Formula; Symmetry; Case; Functional; Result; expt.
VBO4; #82; -; r2SCAN; V/N 14.0 Å³/atom; -
LaMgAlS4; #74; -; r2SCAN; calculated Eg^dir 1.54 eV; -
Zr3SeS5; #62; -; r2SCAN+rVV10; V/N 23.4 Å³/atom; -
MgV2O6; #12; temperature: 300; Boltzmann equation in PET-MAD, on a structure that the potential relaxed and DFT didn't; "mean lattice thermal conductivity κL at room temperature (BTE, machine learning potential) 4.46 W/m·K; maximum directional lattice thermal conductivity κ_lat at room temperature (BTE with MLIP force constants) 6.19 W/m·K; lattice thermal conductivity along the least conductive direction at room temperature (BTE, machine-learned potential) 3.04 W/m·K; κL anisotropy (max/min) at room temperature from the phonon BTE with an ML potential 2.04; isotopically pure mean κL at room temperature (MLIP, BTE) 4.47 W/m·K; average fractional linewidth Γ/ω at room temperature from the phonon BTE with an ML potential 3.88 %"; -
Rb3TlNd4Te8; #166; -; r2SCAN+rVV10; V/N 38.1 Å³/atom; -
La2SnTe; P4/mmm; spin-orbit: if heavy; the bands' velocities (r2SCAN, with PBEsol's spin-orbit correction); ħω_p (r²SCAN) 1.96 eV; -
Ca5Ta4O15; #165; -; r2SCANh; "electronic dielectric constant 4.06; lowest zone-center optical phonon frequency -119 1/cm; max. Gamma-point phonon frequency (incl. LO/TO splitting) 945 1/cm"; -
Rb3ReO5; #2; -; r2SCAN; bulk modulus B 24 GPa; -
Li2O; P42/mnm; element: O; harmonic phonons in HSE06 (as a correction to r2SCAN's); "minimum Γ-point optical mode frequency with the HSE06 hybrid functional (imaginary modes negative) 166 1/cm; highest Γ-point phonon frequency without LO-TO splitting (HSE06) 711 1/cm; wavenumber of the softest cell-doubling phonon with the HSE06 hybrid functional (negative when imaginary) 100 1/cm; frequency of the most unstable phonon mode in HSE06 (negative, or 0 if all modes are stable) 0 1/cm; phonon ω_max (HSE06) 779 1/cm; average vibrational frequency calculated with the HSE06 hybrid functional 430 1/cm"; Li2O (antifluorite, Fm-3m): highest zone-centre phonon 520 cm⁻¹ (powder, Raman spectroscopy)
Nb17V6Tc8O16; #99; -; r2SCAN; net magnetic moment μ 0.00 μB per atom; -
SrGe2As2; P42mc; -; r2SCAN; net magnetic moment μ 0.00 μB per atom; -
NbVO5; #62; -; r2SCAN+U; net magnetic moment μ 0.00 μB per atom; -
NiPt3O4; #69; -; r2SCAN+U; net magnetic moment μ 0.00 μB per atom; -
ordered RbNaSnSbBr0.5Cl0.5; #160; -; HSE06+D3; net magnetic moment μ 0.00 μB per atom; -
ordered Ge0.5Si0.5; #166; -; Boltzmann equation in r2SCAN; "wave-like tunneling fraction of the lattice thermal conductivity at room temperature from the Boltzmann transport equation with r2SCAN 0.15 %; κL,max/κL,min at room temperature (r2SCAN, BTE) 1.29; lattice contribution to the thermal conductivity along the least conducting axis at room temperature, calculated by solving the BTE with the r²SCAN functional 55.41 W/m·K; mean fractional phonon linewidth at room temperature from r²SCAN Boltzmann transport calculations 0.30 %; mean phonon thermal conductivity at room temperature calculated with the r2SCAN functional 66.0 W/m·K"; -
AlSCl; #198; temperature: 300; r2SCAN; r2SCAN BTE lattice thermal conductivity along c at room temperature 0.54 W/m·K; -